crystal & symmetry & case & theory & remark & result & experiment \\
\hline
trigonal TiZrW₂N₄ & #156 & - & r2SCAN & - & ab-plane electron-phonon resistivity at 300 K 51.01 uOhm cm; e-ph resistivity at 300 K (I ∥ c) 305.9 uOhm cm; electron-phonon coupling parameter 0.878; electronic mean free path at T = 300 K 2.339 nm & - \\
rhombohedral ZnScPO & #166 & - & PBEsol & - & lowest zone-centre optic mode frequency (negative when imaginary) 100.0 cm-1 & - \\
tetragonal ordered Ga₀.₂Al₀.₈P & #119 & - & PET-OMAD-S+D3(BJ) (machine-learned potential) & - & enthalpy of formation -0.48 eV per atom & - \\
orthorhombic AgTi & #51 & - & r2SCAN & - & net spin moment 0.65 μB/atom & - \\
monoclinic In₃BAs₃Sb & #6 & - & SOGGA & - & mean atomic volume 25.3 A^3/atom & - \\
Ga3AlP2As2 & Pmm2 & - & r2SCAN & - & mean atomic volume 21.5 A^3/atom & - \\
monoclinic Cd₂SrK₂S₄ & #12 & - & PBEsol & - & calculated minimum vertical band gap 1.600 eV & - \\
orthorhombic Ag₃PS₄ (silver orthothiophosphate) & #31 & ε_biax = +0.5% in the (100) plane & GW (G₀W₀@r2SCAN) & - & calculated minimum vertical band gap 2.110 eV & unstrained Ag3PS4 (Pmn21): band gap 2.43 eV (powder, diffuse reflectance) \\
NiAu3 & P4/mmm & - & r2SCAN & - & c-axis resistivity–mean free path product 10.16 10⁻¹⁶ Ω m² & - \\
Mg4Pt3AuGa2 & C2 & +2% biaxial strain in the (001) plane & r2SCAN+SOC & - & mean atomic volume 18.1 A^3/atom & - \\
orthorhombic Br₃F & #36 & - & r2SCAN+D3(BJ) & without LO-TO splitting & maximum zone-center phonon frequency (no LO-TO splitting) 452 cm-1 & - \\
rhombohedral Al₇P₂As₄Sb & #160 & - & HSE06 & - & effective mass of electrons 0.32 m₀ & - \\
rhombohedral HgO (mercury monoxide) & #160 & keeping the CdO lattice & r2SCAN & - & mean nearest-neighbor separation 2.179 angstrom; ⟨dNN⟩ (Hg site, 4-fold coordination) 2.198 angstrom & - \\
hexagonal V₃ScB₈ & #191 & - & r2SCAN+D3(BJ) & - & mean atomic volume 8.1 A^3/atom & - \\
BiNbO4 & I41/a & - & mBEEF & - & calculated band gap Eg 3.22 eV & BiNbO4 (Pnna): band gap 3.08 eV (powder, diffuse reflectance) \\
GePb3 & I-42d & - & r2SCAN & - & enthalpy of formation 0.20 eV per atom & - \\
orthorhombic Ag₂W₃Ta & #65 & - & HSE06 & doubtful: it includes the strain energy of another functional's geometry & enthalpy of formation 0.41 eV per atom & - \\
tetragonal Ga₃AgBa & #107 & - & r2SCAN & - & DOS near EF (about ±0.2 eV) 0.399 states/eV per atom; orientationally averaged unscreened plasma frequency 5.536 eV; basal-plane Drude plasma energy ħω_p 6.007 eV; directionally averaged resistivity–mean free path product 13.33 10⁻¹⁶ Ω m²; ρλ perpendicular to the c-axis 11.16 10⁻¹⁶ Ω m²; c-axis resistivity–mean free path product 21.81 10⁻¹⁶ Ω m² & - \\
MgAg2TiSe4 & I-4 & - & PBEsol & - & enthalpy of formation -0.66 eV per atom & - \\
rhombohedral YInSc₂N₄ & #160 & - & PET-OMat-S (machine-learned potential) & - & GH 105.0 GPa; Hill Young's modulus EH 262.0 GPa; elastic constant C11 339.4 GPa; elastic constant C12 104.4 GPa; elastic constant C13 84.48 GPa; elastic constant C33 333.6 GPa & - \\
cubic Pb₃P₄ & #215 & - & PBEsol & - & lowest zone-centre optic mode frequency (negative when imaginary) 50.06 cm-1 & - \\
BaMg4Pb2Si & P4/mmm & - & HSE12 & without LO-TO splitting & maximum zone-center phonon frequency (no LO-TO splitting) 264 cm-1 & - \\
Sr2PbSnO6 & P21/c & - & MS1 & - & calculated minimum vertical band gap 1.501 eV & - \\
tetragonal AlZnMg & #107 & - & MS-B86bl & - & enthalpy of formation -0.02 eV per atom & - \\
orthorhombic TaNb₃AsBi₃ & #25 & under uniaxial strain of +2.4% in the [010] direction & PBEsol & without LO-TO splitting & maximum zone-center phonon frequency (no LO-TO splitting) 241 cm-1 & - \\
L12 Pd₃Fe & #221 & P = 5 GPa & PBEsol & without LO-TO splitting & maximum zone-center phonon frequency (no LO-TO splitting) 239 cm-1 & - \\
orthorhombic SnMg₂Ca₂Ge & #74 & - & r2SCAN & - & average distance d_avg from Ge to the 9 nearest atoms 3.072 angstrom & - \\
monoclinic LiNaH₄O₂BrI & #6 & P = 2 GPa & HSE06 & - & calculated minimum vertical band gap 5.096 eV & - \\
tetragonal Co₂ZrLa & #123 & - & r2SCAN & - & density ρ 7.947 g/cm3; mean nearest-neighbor separation 2.780 angstrom; cell parameter a 3.215 angstrom; unit-cell edge length c 7.036 angstrom; ⟨dNN⟩ (La site, 14-fold coordination) 3.194 angstrom & - \\
AlB2-type chromium diboride & - & - & r2SCAN & without LO-TO splitting & maximum zone-center phonon frequency (no LO-TO splitting) 884 cm-1 & - \\
tetragonal CuCd₂ & #123 & - & r2SCAN-L & - & DOS near EF (about ±0.2 eV) 0.231 states/eV per atom & - \\
orthorhombic Sn₄Fe₂RuIrSr₂ & #21 & keeping the Sr₂IrRuFe₂Ge₄ lattice & PBEsol & - & lowest zone-centre optic mode frequency (negative when imaginary) -46.15 cm-1 & - \\